Q: What does r2SCAN meta-GGA give for Ta2RuNiSn2 in I-42d (remark: without LO-TO splitting)?
A: The top optical phonon is 256 cm-1.

Task: estimate the DFT (PBEsol) result for YScCO in P63mc (remark: without LO-TO splitting).
Answer: top optical phonon 632 cm-1

Q: What does r2SCAN meta-GGA give for ordered Mg0.25Zn0.75S in P-43m, No. 215 (remark: without LO-TO splitting)?
A: The top optical phonon is 365 cm-1.

Q: What does PBEsol+D3 give for BaSrSeTe in R3m, No. 160 (remark: without LO-TO splitting)?
A: The top optical phonon is 144 cm-1.

Measurements on CO2 (alpha-CO2 (cubic), Pa-3) find a highest zone-centre phonon of 2344 cm⁻¹ (film, 65 K, infrared transmission spectroscopy).
Task: estimate the optB88-vdW result for CO2 in C2/c, No. 15 (remark: without LO-TO splitting).
Answer: top optical phonon 2361 cm-1

Task: estimate the r2SCAN meta-GGA result for PbZrO3 in P21/m, No. 11 (at a pressure of 8 GPa) (remark: without LO-TO splitting).
Answer: top optical phonon 679 cm-1

Task: estimate the DFT (PBEsol) result for BeZnSeTe in Pmm2, No. 25 (under uniaxial strain of +3.6% in the [001] direction) (remark: without LO-TO splitting).
Answer: top optical phonon 487 cm-1

Task: estimate the HSE06 hybrid DFT result for LiCaScF6 in P3 (remark: without LO-TO splitting).
Answer: top optical phonon 463 cm-1

Q: What does DFT (PBEsol) give for Y2TiRh3 in P4/mmm, No. 123 (remark: without LO-TO splitting)?
A: The top optical phonon is 253 cm-1.

Task: estimate the PET-OMat-S (machine-learned potential) result for RbAu3Si in R3m, No. 160 (ε_biax = +1.5% in the (11-20) plane) (remark: without LO-TO splitting).
Answer: top optical phonon 264 cm-1

Q: What does DFT (PBEsol) give for Ge3SeTe2 in P3m1 (remark: without LO-TO splitting)?
A: The top optical phonon is 183 cm-1.

Q: What does rVV10 give for Hg3GeS4 in P1, No. 1 (remark: without LO-TO splitting)?
A: The top optical phonon is 364 cm-1.

Task: estimate the DFT (PBEsol) result for Rb6Au2IBr3 in C2 (on the lattice of Cs6Au2IBr3) (remark: without LO-TO splitting).
Answer: top optical phonon 76 cm-1

Task: estimate the rVV10 result for FeNO2F6 in Cmmm, No. 65 (at a pressure of 6 GPa) (remark: without LO-TO splitting).
Answer: top optical phonon 2325 cm-1

Q: What does SevenNet-l3i5 (machine-learned potential) give for SrCu2Zn in R-3m, No. 166 (remark: without LO-TO splitting)?
A: The top optical phonon is 201 cm-1.

Task: estimate the HISS result for WRu3Al2 in P4/mmm, No. 123 (ε_biax = +2% in the (100) plane) (remark: without LO-TO splitting).
Answer: top optical phonon 381 cm-1

Q: What does PET-OMat-S (machine-learned potential) give for AgLaRu2Ge2 in P4mm, No. 99 (remark: without LO-TO splitting)?
A: The top optical phonon is 268 cm-1.

Q: What does DFT (PBEsol) give for In3Ga4P7 in R3m, No. 160 (remark: without LO-TO splitting)?
A: The top optical phonon is 376 cm-1.

Task: estimate the r2SCAN meta-GGA result for wurtzite CdSe in P63mc, No. 186 (ε_biax = -0.8% in the (11-20) plane) (remark: without LO-TO splitting).
Answer: top optical phonon 188 cm-1

Task: estimate the r2SCAN meta-GGA result for anti-CdCl2-type Y2C (ε_biax = -0.8% in the (0001) plane) (remark: without LO-TO splitting).
Answer: top optical phonon 410 cm-1

Q: What does DFT-LDA give for CsCl-type FeV (ε_biax = -3% in the (001) plane) (remark: doubtful; without LO-TO splitting)?
A: The top optical phonon is 196 cm-1.

Q: What does SevenNet-0+D3(BJ) (machine-learned potential) give for LiIn4F5 in I4/m, No. 87 (remark: without LO-TO splitting)?
A: The top optical phonon is 395 cm-1.

Experiment gives unstrained BaO2 (I4/mmm) a highest zone-centre phonon of 843 cm⁻¹ (powder, Raman).
Q: What does DFT (PBEsol) give for tetragonal BaO2 in I4/mmm (+1.5% uniaxial strain along [001], other dimensions held) (remark: without LO-TO splitting)?
A: The top optical phonon is 908 cm-1.

Task: estimate the DFT (PBEsol) result for AlGa2AsO7 in Cm, No. 8 (remark: without LO-TO splitting).
Answer: top optical phonon 969 cm-1

Q: What does DFT (PBEsol) give for LaPtBN in P4/nmm (remark: without LO-TO splitting)?
A: The top optical phonon is 1062 cm-1.

Task: estimate the Stillinger-Weber (force field) result for Hg3SeTe2 in I-4m2, No. 119 (under uniaxial strain of -2.25% in the [100] direction) (remark: without LO-TO splitting).
Answer: top optical phonon 205 cm-1

Q: What does DFT (PBEsol) give for GaSnIO6 in P312, No. 149 (remark: without LO-TO splitting)?
A: The top optical phonon is 621 cm-1.

Task: estimate the PET-OMat-S (machine-learned potential) result for VWIrNi in Pmmm, No. 47 (remark: without LO-TO splitting).
Answer: top optical phonon 265 cm-1

Task: estimate the PET-OMat-S (machine-learned potential) result for Ta6NiPt3 in Amm2, No. 38 ((100) in-plane biaxial strain of +1.5%, no out-of-plane cell relaxation) (remark: without LO-TO splitting).
Answer: top optical phonon 169 cm-1

Measurements on unstrained Zn2GeO4 (R-3) find a highest zone-centre phonon of 802 cm⁻¹ (micro-Raman).
Q: What does HSE06 hybrid DFT give for Zn2GeO4 in Cmmm, No. 65 (cell parameters taken from Zn2SnO4) (remark: doubtful: two programs disagree under PBEsol; without LO-TO splitting)?
A: The top optical phonon is 660 cm-1.

Task: estimate the DFT (PBEsol) result for MgCu4In in F-43m, No. 216 (remark: without LO-TO splitting).
Answer: top optical phonon 314 cm-1

Experimentally, unstrained SrTiO3 (cubic perovskite, Pm-3m) has a highest zone-centre phonon of 546 cm⁻¹ (earlier experimental reports).
Task: estimate the rigid-ion Morse (force field) result for antiferrodistortive SrTiO3 (+3.6% shear deformation between [110] and [001]) (remark: doubtful; without LO-TO splitting).
Answer: top optical phonon 860 cm-1